Crystal	Space group	Method	Result	observed
Ba2CaFeO6	Fm-3m, #225	r2SCAN+U	bulk elastic modulus 118 GPa	-
BGaH3KO10P2	C2/c, #15	DFT (r2SCAN)	bulk elastic modulus 68 GPa	-
PrRuSi2	P21/m, #11	DFT (r2SCAN)	V/N 19 A^3/atom	volume = 18.32 Å³/atom (diffraction)
C4H9NOS2	P-1, #2	r2SCAN+rVV10	ΔH_f -0.1 eV/atom	-